Simulation summary

Task: estimate the vdW-DF-C09 result for PbSnO2 in Cmc2_1 (+3% (001) biaxial strain).
Answer: volume 18.0 Å³ per atom

Q: What does DFT-PBEsol give for Ga3Ni5 in Cmmm?
A: The volume is 11.4 Å³ per atom.
As measured, Ga3Ni5 (Cmmm) has a volume of 11.92 Å³/atom (diffraction).

Q: What does DFT-PBEsol give for Ag5Zn8 in I-43m (+1.5% uniaxial strain along [111])?
A: The volume is 15.2 Å³ per atom.
Experiment gives unstrained Ag5Zn8 (I-43m) a volume of 15.62 Å³/atom (diffraction).

Task: estimate the DFT-r2SCAN result for Tl in Im-3m.
Answer: volume 30.0 Å³ per atom
As measured, it has a volume of 29.25 Å³/atom (diffraction).

Q: What does DFT-PBEsol give for ordered Hf0.5Zr0.25Ti0.25O2 in I-4 (+2.4% (100) biaxial strain)?
A: The volume is 11.1 Å³ per atom.

Task: estimate the DFT-PBE result for NiPdSi2 in Pmn2_1 (-3% (100) biaxial strain).
Answer: volume 13.4 Å³ per atom

Task: estimate the DFT-r2SCAN result for α-quartz SiO2 in P3_221.
Answer: volume 12.6 Å³ per atom
Measurements on SiO2 (P3221) find a volume of 12.58 Å³/atom (298 K, diffraction).

Task: estimate the DFT-PBEsol result for Al2Mo3Nb3 in R32.
Answer: volume 15.9 Å³ per atom

Task: estimate the DFT-PBE result for CoFeLa2Si2 in P-4m2 (-1.5% (100) biaxial strain).
Answer: volume 19.6 Å³ per atom

Q: What does PET-OMAD-S (machine-learned potential) give for ordered W0.75Mo0.25O3 in P4 (+2% (001) biaxial strain)?
A: The volume is 14.0 Å³ per atom.

Q: What does RPBE give for Ruddlesden-Popper Sr3Mo2O7 in I4/mmm (-2% biaxial strain in the (001) plane)?
A: The volume is 13.8 Å³ per atom.

Q: What does PET-MAD-S 1.6 (machine-learned potential) give for NbLi4O4 in I4/m (uniaxial strain ∥ [100]: -1.5%)?
A: The volume is 10.5 Å³ per atom.

Task: estimate the PET-OMAD-S+D3(BJ) (machine-learned potential) result for Cd7S4Se3 in R3m.
Answer: volume 25.4 Å³ per atom

Q: What does SevenNet-l3i5 (machine-learned potential) give for MnCuSb in I-4m2?
A: The volume is 18.8 Å³ per atom.

Task: estimate the DFT-PBEsol result for C40 Sn2Hf.
Answer: volume 21.8 Å³ per atom

Q: What does MACE-MPA-0+D3(BJ) (machine-learned potential) give for MgSiN2 in R3m?
A: The volume is 10.8 Å³ per atom.

Task: estimate the PW91 result for CuCs2F6 in Fm-3m (-1.5% (001) biaxial strain).
Answer: volume 20.0 Å³ per atom
As measured, unstrained CuCs2F6 (Fm-3m) has a volume of 19.41 Å³/atom (diffraction).

Q: What does DFT-PBEsol give for Hf2CN in P4/mmm?
A: The volume is 11.8 Å³ per atom.

Q: What does DFT-PBE give for Co2Ir2Ru in I4/mmm?
A: The volume is 13.0 Å³ per atom.

Task: estimate the rev-vdW-DF2 result for MoZrCN in P3m1.
Answer: volume 11.7 Å³ per atom

Task: estimate the optB88-vdW result for ordered MoSe1.5Te0.5 in P3m1.
Answer: volume 22.9 Å³ per atom

Task: estimate the DFT-PBE result for Te2MoO9 in P-3m1.
Answer: volume 13.8 Å³ per atom

Q: What does DFT-r2SCAN give for bcc Nb?
A: The volume is 18.0 Å³ per atom.
Measurements on it find a volume of 18.07 Å³/atom (diffraction).

Task: estimate the DFT-r2SCAN result for ZrSiTe in P4/nmm (remark: doubtful: it relaxed to a cell whose proportions differ from the given one's by over 8%).
Answer: volume 23.1 Å³ per atom
Measurements on ZrSiTe (P4/nmm) find a volume of 21.66 Å³/atom (295 K, diffraction).